## yttrium francisite (YCu3O2(SeO3)2Cl)
r2SCAN+U with independent particles and r2SCAN+U's gap, where absorption reaches 1 per μm results
remark: by direct transitions alone, 0.51 eV above the indirect gap
photon energy at which absorption reaches 1 per μm: 2.29 eV

## wurtzite MgS (P63mc)
r2SCAN, for one domain at 0 K results
size of the longitudinal piezoelectric coefficient d along c: 12.7 pC/N

## La4ThSbTe4 (I4/m), spin-orbit: if heavy
Eliashberg theory (on r2SCAN's linear response, with PBEsol's spin-orbit correction) results
superconducting temperature by isotropic Eliashberg theory: 0.2 K
superconducting temperature by anisotropic Eliashberg theory in r2SCAN, with any correction for spin-orbit coupling: 0.3 K
electron-phonon coupling λ: 0.42
logarithmic mean energy of the phonons that couple in r2SCAN, with any correction for spin-orbit coupling: 9.1 meV
Sommerfeld coefficient γ in r2SCAN, with any correction for spin-orbit coupling: 23.58 mJ/(mol K²)
London penetration depth without defects in r2SCAN, with any correction for spin-orbit coupling: 54 nm

## Hf2 Mn3 Ta1 (P63/mmc, hexagonal)
r2SCAN results
formation energy: -0.1 eV/atom

## Li6 O6 U1 (R-3m, rhombohedral)
r2SCAN results
volume: 11 Å³/atom
expt.: volume 11.35 Å³/atom (diffraction)

## S4 Te2 Zr3 (P3m1, trigonal)
HSE06 results
calculated band gap: 0.0 eV

## (011)-oriented Ni1 P2 Ta1 surface (Pnma, orthorhombic), treated as non-magnetic
r2SCAN results
surface energy: 1.6 J/m2

## Co2 Fe1 Mn1 (P4/mmm, tetragonal), compare: elements
PBEsol results
volume in PBEsol: 11.12 Å³ per atom
formation energy in PBEsol: 0.023 eV per atom
largest moment on an atom in PBEsol: 2.79 μB

## Li2 S3 Sn2 (C2/m, monoclinic)
r2SCAN+rVV10 results
density: 3.87 g/cm³
energy above competing phases: 45 meV/atom
cohesive energy: 3.67 eV/atom

## Cs1 Ho1 Te3 Zn1 (Cmcm, orthorhombic)
HSE06 results
remark: 4f levels left out
calculated least direct gap: 2.14 eV
expt.: band gap 2.12 eV (approximate value)

## BaSrCoN2 (C2/m), temperature: 300
HSE06 results
share of the heat-carrying phonons' scattering that is by four-phonon collisions at 300 K by the Boltzmann equation in HSE06: 11.7 %
free path beyond which half of the heat is carried at 300 K by the Boltzmann equation in HSE06: 6.3 nm

## Ag2 Ge1 Ra1 S4 (I-42m, tetragonal)
HSE06 results
calculated least direct gap: 2.31 eV

## O9 Y1 Zr4 (P1, triclinic)
r2SCAN with independent particles and HSE06's gap, where absorption reaches 1 per μm results
remark: by direct transitions alone, 0.13 eV above the indirect gap
photon energy at which absorption reaches 1 per μm: 1.09 eV

## Ho3 S7 Sc2 (Cm, monoclinic)
r2SCAN, with independent particles results
film's extinction coefficient k at 365 nm: 0.56
film's refractive index n at 365 nm: 3.40

## LaTa7O19 (P-6c2)
HSE06 results
calculated least direct gap: 4.75 eV
density: 8.44 g/cm³
energy above competing phases: -12 meV/atom

## baddeleyite-type TaON
HSE06 results
calculated least direct gap: 3.31 eV
expt.: smallest direct gap 2.67 eV (powder, optical)

## C1 Co6 Ta2 (Fm-3m, cubic)
r2SCAN, with independent particles results
film's extinction coefficient k at 365 nm: 3.31
film's refractive index n at 365 nm: 2.68

## S3 Ti1 V1 (P21/m, monoclinic)
r2SCAN results
remark: only rough, in a semimetal
ratio of the second-greatest to the greatest of the three principal plasma energies: 0.61

## Ag2 Ga1 In1 Se2 Te2 (C2, monoclinic)
r2SCAN+rVV10 results
volume: 29 Å³/atom

## (010)-oriented Gd1 Mo2 O8 Tl1 surface (Pbcn, orthorhombic)
r2SCAN+U results
surface energy: 0.2 J/m2

## half-Heusler TiNiSb
PBEsol results
density: 7.49 g/cm³
energy above competing phases: 49 meV/atom
states at Fermi level: 1.06 per eV per atom

## Ni5Al2Ge (Cmmm), spin-orbit: if heavy
r2SCAN results
logarithmic mean energy of the phonons that couple in r2SCAN, with any correction for spin-orbit coupling: 18.0 meV
product of λ and the phonons' mean square energy in r2SCAN, with any correction for spin-orbit coupling: 125 meV²
depairing current density without defects: 0.00 MA/cm²

## Au1 Cr1 O4 (P-1, triclinic), temperature: 300, grain: 20
Boltzmann equation in PET-OMat, on a structure that the potential relaxed and DFT didn't results
mean width of the phonons, as a share of their frequency, at 300 K by the Boltzmann equation in a learned potential: 2.61 %
share of the lattice thermal conductivity that is tunnelling between modes at 300 K by the Boltzmann equation in a learned potential: 3.40 %
share of the heat-carrying phonons' scattering that is by four-phonon collisions at 300 K by the Boltzmann equation in a learned potential: 7.4 %
free path beyond which half of the heat is carried at 300 K by the Boltzmann equation in a learned potential: 50.9 nm

## Ca3 O7 Zr2 (Cmcm, orthorhombic)
PBE0, of the electrons alone, at long wavelengths results
birefringence: 0.025
refractive index: 1.935

## AcPd2Si2 (C2/c)
linear response in PBEsol results
electron-phonon coupling λ: 0.49

## Cl1 S4 Sb3 (Cc, monoclinic)
HSE06 results
formation energy: -0.4 eV/atom

## LiNbO3-type ZnSnO3 (R3c), temperature: 300
HSE06 results
lattice thermal conductivity in its best direction at 300 K by the Boltzmann equation in HSE06: 8.33 W/(m K)
mean lattice thermal conductivity with one isotope of each element at 300 K by the Boltzmann equation in HSE06: 7.78 W/(m K)
share of the heat-carrying phonons' scattering that is by four-phonon collisions at 300 K by the Boltzmann equation in HSE06: 14.0 %
free path beyond which half of the heat is carried at 300 K by the Boltzmann equation in HSE06: 55.8 nm
lattice thermal conductivity along a at 300 K by the Boltzmann equation in HSE06: 7.37 W/(m K)
lattice thermal conductivity along b at 300 K by the Boltzmann equation in HSE06: 7.37 W/(m K)

## Mo1 Nb2 O6 (P2/c, monoclinic)
r2SCAN+U results
remark: the magnetic order is undecided
largest atomic moment: 1.80 μB
magnetisation: 0.00 T
lead of parallel spins over the best other order: -1 meV per magnetic atom

## Cu3ZnV4O14 (P1)
Boltzmann equation in the hybrid HSE06 results
share of the lattice thermal conductivity that is tunnelling between modes in HSE06 at 300 K: 33.29 %
mean width of the phonons, as a share of their frequency, in HSE06 at 300 K: 4.0 %

## corundum-type Ga2O3
PBE0 results
volume: 10 Å³/atom
expt.: Ga2O3 (C2/m): volume 10.44 Å³/atom (273 K, diffraction)

## Bi2 Ga1 La1 (P6/mmm, hexagonal)
r2SCAN results
net magnetic moment: 0.0 μB/atom

## calcium-ferrite-type CaGa2O4
G₀W₀@r2SCAN results
calculated least direct gap by G0W0, before the exciton: 5.93 eV